First-principles data

DFT (PBEsol) predicts that the Gd_La defect (site 1 of 2) in lanthanum cobalt silicide La2CoSi in R3m (1/14 substitution) has a N(E) within ~0.4 eV of E_F of 1.230 states/eV per atom, a DOS spin polarization near E_F of -0.36 %, a total magnetic moment per cell of 7.181 Bohr magnetons and a largest on-site spin moment of 7.017 Bohr magnetons. DFT (PBEsol) gives the copper indium titanium selenide Cu3InTiSe4 in P-43m a signed birefringence (n_ε − n_ω) of 0.000. hybrid DFT (HSE06) gives a (100) film of YPd2Au8 (about 7 Å thick (on the ordered crystal's own axes), with Ag for the outermost Au) (remark: doubtful) a N(E) within ~0.2 eV of E_F of 0.302 states/eV per atom. hybrid DFT (HSE06) predicts that a neutral Sb vacancy in Ca4Sb2S in I-42d (28-atom cell, from the pure elements) (remark: doubtful: it includes the strain energy of another functional's geometry) has an E_form of 4.03 eV. DFT (PBEsol) predicts that the vanadium tungsten germanide V3W3Ge2 in R32 has a N(E) within ~0.2 eV of E_F of 0.400 states/eV per atom, a Voigt–Reuss–Hill shear modulus of 134.7 GPa, a Hill-averaged Young's modulus of 341.7 GPa, an elastic stiffness c11 of 419.2 GPa, an elastic stiffness c12 of 154.8 GPa and an elastic stiffness c13 of 165.3 GPa. PET-OMAD-S (machine-learned potential) gives the Ta-W-Au compound Ta2WAu in Ama2 a heat of formation of 0.04 eV/atom. vdW-DF-C09 gives the In_Ti defect in orthorhombic perovskite TiBaO3 (1/8 substitution) (remark: doubtful) a total magnetic moment per cell of 0.004 Bohr magnetons and a largest on-site spin moment of 0.001 Bohr magnetons. DFT (r2SCAN) gives YLaPS in R3m a mean atomic volume of 24.3 Å3/atom. hybrid DFT (HSE06) gives the cadmium aluminum indium oxide Cd2Al3InO8 in R-3m a mean atomic volume of 11.2 Å3/atom. DFT (r2SCAN) gives the (100) surface plane of Ti-Zn-Ga compound Ti5ZnGa2 in I4/mmm (9.9 Å thick) a N(E) within ~0.2 eV of E_F of 1.065 states/eV per atom. DFT (r2SCAN) predicts that MgZn3Cd2S4Se2 in P1 has a heat of formation of -0.99 eV/atom. hybrid DFT (HSE06) gives the indium sulfide In2S in P21/m a mean atomic volume of 24.9 Å3/atom. AM05 predicts that Mn substituting for Si (site 1 of 7) in 21R-SiC in R3m (14.3% Mn) (remark: doubtful: the moment doesn't fit the electron count, so bands are partly filled on this k-mesh) has a total magnetic moment per cell of 2.044 Bohr magnetons and a largest on-site spin moment of 2.088 Bohr magnetons. DFT (r2SCAN) predicts that the Pt_Pd defect (8-fold site) in Pd-Cu-In compound Pd4CuIn3 in P4/mmm (1/16 substitution) has a N(E) within ~0.4 eV of E_F of 0.314 states/eV per atom. hybrid DFT (HSE06) gives the (100) surface of UAsS in P4/nmm (9.5 Å film) a calculated energy band gap of 0.00 eV. In experiments on bulk UAsS (P4/nmm), the band gap is 0 eV (a metal, no gap). DFT (r2SCAN) gives the (110) surface plane of Ti-Co-Al compound Ti3Co5Al2 in P4/mmm (6.2 Å thick) (remark: doubtful) an E_vac − E_F of 4.46 eV.